DFT results

sodium gallium hydride (space group Ama2) by hybrid DFT (HSE06) → calculated least direct gap 6.43 eV
TlCuS (space group P4/nmm), element: Cu by r2SCAN+rVV10, harmonic → lowest optical phonon at Γ (negative if imaginary) by r2SCAN 34 cm⁻¹, highest phonon at Γ without the LO shift by r2SCAN 274 cm⁻¹, lowest phonon among the waves that double the cell (negative if imaginary) by r2SCAN 19 cm⁻¹, most imaginary phonon (negative, or 0 if there is none) by r2SCAN 0 cm⁻¹, top of the phonon spectrum by r2SCAN 274 cm⁻¹, mean phonon frequency by r2SCAN 112 cm⁻¹
Hf2OsIr5 (space group I4/mmm) by DFT (r2SCAN) → volume 15 Å³/atom
TiNF (space group Imma) by hybrid DFT (HSE06) → net moment 0.0 μB/atom
Ni5Be4B (space group P4/mmm) by DFT (r2SCAN) → net moment 0.0 μB/atom
Ag2BiF7 (space group C2/c) by r2SCAN+rVV10 → largest atomic moment 0.52 μB, magnetisation 0.00 T, lead of parallel spins over the best other order -35.2 meV per magnetic atom
LiLaSiS4 (space group Ama2) by DFT (r2SCAN) → density 3.25 g/cm³, energy above competing phases -19 meV/atom, cohesive energy 4.78 eV/atom
WFe4NiAl4 (space group P4/nmm) by DFT (r2SCAN) → density 8.10 g/cm³, cohesive energy 4.83 eV/atom, states at Fermi level 0.229 per eV per atom
LaIrAs (space group I41md), compare: mixture by PBE against the same mixture → energy in PBE above the mixture of its competing phases 26 meV per atom
HoBi2O4Cl (space group P4/mmm) by r2SCAN+rVV10 → density 8.66 g/cm³, energy above competing phases -82 meV/atom
Ce3NpO8 (space group R-3m) by DFT (r2SCAN) (remark: the magnetic order is undecided) → net moment 0.2 μB/atom
BeSiF6 (space group Imm2) by hybrid DFT (HSE06) → volume 11 Å³/atom
KLuO2 (space group R-3m) by DFT (PBE) → energy of formation -2.7 eV/atom
Li2(IO3)2(O2) (space group P1) by DFT (r2SCAN) → volume 15 Å³/atom; vs experiment: Li2(IO3)2(O2) (P21/c): volume = 14.40 Å³/atom (diffraction)
K2CaY2Se5 (space group R3m) by r2SCAN+rVV10 → mass that the first step gives off as Se 45.7 %
MgV3O4 (space group R3m) by r2SCAN+U → energy of formation -2.3 eV/atom
U4Ga7Al6 (space group Im-3m) by DFT (PBE) → net moment 0.0 μB/atom
TiNbO4 (space group I-4m2) by DFT (r2SCAN) → volume 12 Å³/atom
CsInSe2 (space group I-4m2) by r2SCAN+rVV10 → net moment 0.0 μB/atom
Mo2(OH)Cl5 (space group Pm) by r2SCAN+rVV10 → density 3.44 g/cm³, cohesive energy 3.86 eV/atom
Y3Mn2As2F7 (space group Immm) by r2SCAN+U → volume 18 Å³/atom
Sr3Cr2W2O12 (space group R-3m) by DFT (r2SCAN) → energy of formation -2.7 eV/atom
CoPdP6 (space group C2/m) by DFT (r2SCAN) → net moment 0.0 μB/atom
Tl2HgSnSe4 (space group I-42m) by HSE06+D3 → calculated band gap 1.0 eV; vs experiment: band gap = 1.26 eV